Calculated properties

crystal	space group	system	lab value	method	remark	cell volume per atom [A^3/atom]
trigonal Ag2CuSn	P3m1	-	-	PET-OMat-S (machine-learned potential)	-	18.6
nitratine (sodium nitrate)	-	at p = 6 GPa	NaNO3 (R-3c) at ambient pressure: volume 12.69 Å³/atom (diffraction)	LDA	-	10.0
IrInAs	F-43m	-	-	r2SCAN	-	19.7
VNb5N6	P-6m2	-1% biaxial strain in the (11-20) plane	-	PBE	-	10.3
trigonal Ga2NP	P3m1	P3m1 ordered phase, 50% dissimilar pairs	-	PET-OMat-S (machine-learned potential)	-	16.1
hexagonal W2MoReS8	P-6m2	at p = 2 GPa	-	GFN1-xTB (tight binding)	doubtful: it relaxed to a cell whose proportions differ from the given one's by over 8%	16.7
rhombohedral MoIr	R-3m	under biaxial strain of +1.5% in the (0001) plane	unstrained MoIr (Pmma): volume 14.64 Å³/atom (diffraction)	PBE	-	15.4
Ba2ZrTiO6	Pmm2	+1.5% uniaxial strain along [001]	-	PBEsol	-	13.9
cubic ZrRu3C	Pm-3m	at p = 6 GPa	-	r2SCAN	-	13.2
monoclinic Ti4Si3Ge	P2/m	under biaxial strain of +1.2% in the (001) plane	-	PBEsol	-	14.8
La2WMoN6	Pmm2	at 2.5 GPa	-	SevenNet-0 (machine-learned potential)	-	13.5
tetragonal HfNi2Si2	I4/mmm	under uniaxial strain of -1% in the [001] direction	-	MACE-MPA-0 (machine-learned potential)	-	13.6
orthorhombic WTiO4	Cmmm	under uniaxial strain of +1% in the [010] direction	-	PBE	-	11.2
hexagonal molybdenum phosphide	P-6m2	under biaxial strain of +2.4% in the (0001) plane	unstrained MoP (P-6m2): volume 14.35 Å³/atom (diffraction)	PBE	-	15.0
cubic barium zirconate	Pm-3m	at p = 4 GPa	BaZrO3 (Pm-3m) at ambient pressure: volume 14.73 Å³/atom (diffraction)	MACE-MPA-0 (machine-learned potential)	-	15.0
rhombohedral Hf2ZrGe2O10	R3m	-	-	PET-OMat-S (machine-learned potential)	-	10.4